Computed values

At the DFT (PBEsol) level, KRbI2O6 in Pm shows a computed band gap of 2.18 eV.

According to hybrid DFT (HSE06), Mg2PbZnSe4 in I-42m, No. 121 has a computed band gap of 2.04 eV.

At the TASK level, Ba3CaSe4 in P4/mmm (-4.5% uniaxial strain along [110]) shows a computed band gap of 3.14 eV.

According to evGW0@PBEsol, wurtzite GaP in P63mc, No. 186 (pressure: 0.5 GPa) has a computed band gap of 2.26 eV. In the lab, GaP (P63mc) shows a band gap of 2.19 eV (nanostructure, film, 10 K, photoluminescence excitation).